| Compound | Space group | Case | Method | Remark | Result | experimental value |
|---|---|---|---|---|---|---|
| Li2S | Fm-3m | at p = 4 GPa | GW (G0W0 from PBE) | - | calculated lowest direct band-gap energy E_dir 6.498 eV | - |
| NiCu2Al6 | P-3m1 | - | PET-OMat-S (machine-learned potential) | - | atomic volume 15.8 Å3/atom | - |
| Zn7S4Se3 | R3m | (0001) biaxial strain, ε = +1.5% | Stillinger-Weber (force field) | - | atomic volume 21.5 Å3/atom | - |
| Ta2NbWS8 | P-1 | - | PET-MAD-S 1.6 (machine-learned potential) | - | softest optical mode frequency at q = 0 (negative if unstable) -123.7 cm^-1 | - |
| MgCu2ZrO4 | P-6m2 | - | PBE | - | mass density 5.077 g cm⁻³; mean nearest-neighbour (NN) spacing 2.074 Å; cell parameter a 3.672 Å; c-axis lattice parameter 8.589 Å; average of the 5 shortest interatomic distances from the Zr site 2.107 Å | - |
| BiAlSe3 | R-3c | cell parameters taken from YAlSe3 | PBEsol | - | mean nearest-neighbour (NN) spacing 2.570 Å; average of the 3 shortest interatomic distances from the Bi site 2.859 Å | - |
| ZrVCu6 | Pmm2 | - | MACE-MPA-0 (machine-learned potential) | - | G_VRH 44.82 GPa; aggregate Young's modulus Y (VRH) 120.8 GPa | - |
| ordered Nb0.5Ta0.5N | P-3m1 | cell parameters taken from HfTaN2 | r2SCAN | doubtful: the average over energy may be far from the value at the Fermi level itself, and can even change the other way | DOS within ~0.2 eV of EF 0.334 states/eV per atom | - |
| Pb3HgVP4 | P-43m | - | SCAN | doubtful: it includes the strain energy of another functional's geometry | formation energy 0.18 eV per atom | - |
| ordered Hg0.25Zn0.75S0.75Se0.25 | P3m1 | [1-100] axis strained uniaxially by +1% | PBEsol | - | atomic volume 21.5 Å3/atom | - |
| Pb2TiNbO6 | P4/mmm | - | vdW-DF-C09 | - | net magnetization 0.00 Bohr magnetons per atom | - |
| Si3C | R3m | at p = 5 GPa | PBEsol | - | DOS within ~0.2 eV of EF 0.235 states/eV per atom; average Fermi velocity 8.788 10⁵ m/s | - |
| full-Heusler NbFe2Al | - | - | PBE | - | formation energy -0.40 eV per atom | - |
| ZnSiN2 | P-6m2 | at p = 3 GPa | PBE+D3(BJ) | - | calculated band gap 0.00 eV | - |
| WZ GaAs | - | [0001] axis strained uniaxially by +0.75% | PBEsol | - | atomic volume 23.1 Å3/atom | unstrained GaAs (F-43m): volume = 22.59 Å³/atom (diffraction) |
| LaScO3 | P3m1 | cell parameters taken from LaYO3 | HSE06 | - | calculated lowest direct band-gap energy E_dir 5.032 eV | unstrained LaScO3 (Pnma): band gap = 6.0 eV (onset of optical conductivity) |
| CrMoO6 | P2_1/m | (001) biaxial strain, ε = -2.25% | AM05 | - | electron band mass 1.21 m0 | - |
| NbW2MoSe8 | P3m1 | - | PBEsol | - | calculated band gap 0.00 eV | - |
| 2H-PbI2 | P-3m1 | +1.5% biaxial strain in the (0001) plane | PBE0 | - | calculated band gap 3.52 eV | unstrained PbI2 (hexagonal, P-3m1): band gap = 2.57 eV |
| TaW3S2Se6 | Pm | [001] axis strained uniaxially by -1.5% | PBE+D3(BJ) | - | DOS within ~0.4 eV of EF 0.253 states/eV per atom; total energy per atom referenced to zero strain 1.303 meV per atom; tension-positive uniaxial stress -1.245 GPa | - |
| Pb5C4Ge | P3m1 | at p = 1 GPa | r2SCAN | - | atomic volume 20.8 Å3/atom | - |
| ordered Sn0.5Si0.5AlO3 | R3 | - | PBEsol | - | mass density 4.990 g cm⁻³; mean nearest-neighbour (NN) spacing 1.880 Å; cell parameter a 5.011 Å; c-axis lattice parameter 13.62 Å; average of the 6 shortest interatomic distances from the Si site 1.826 Å | - |
| YScAlN3 | Imm2 | (010) biaxial strain, ε = -1% | PBEsol | - | cell parameter a 3.111 Å; lattice parameter b 4.663 Å; c-axis lattice parameter 9.347 Å; mass density 4.970 g cm⁻³; mean nearest-neighbour (NN) spacing 2.133 Å; shortest center-to-vertex distance in the Sc coordination polyhedron 2.129 Å | - |
| Cd2V2O7 | C2/m | ε_biax = -3.6% in the (001) plane, all other strains zero | PBEsol | doubtful | electron band mass 1.54 m0 | - |
| D03 Fe3Ga | - | - | PBE | - | net magnetization 1.59 Bohr magnetons per atom | - |
| CuFePt2F12 | P-1 | - | PBE | doubtful: the gap is so narrow that the bands may be crossed or inverted | calculated band gap 0.02 eV | - |
| ordered Hf0.5Ti0.5O2 | Pc | cell parameters taken from HfZrO4 | LDA+U | - | directionally averaged hole effective mass (harmonic mean) 2.030 m0 | - |
| InTlAlAs3 | Cm | - | PET-OMat-S (machine-learned potential) | - | atomic volume 28.1 Å3/atom | - |
| Y4CrGa12 | Im-3m | - | PBE | - | atomic volume 19.0 Å3/atom | - |
| ZnSiO3 | Ibam | relaxed from C2/c | r2SCAN | - | atomic volume 13.9 Å3/atom | ZnSiO3 (C2/c): volume = 11.05 Å³/atom (diffraction) |
| AgLiSO4 | P63 | - | AM05 | doubtful: it includes the strain energy of another functional's geometry | formation energy -1.31 eV per atom | - |
| InAlGa2N3P | Pm | - | r2SCAN | - | formation energy -0.44 eV per atom | - |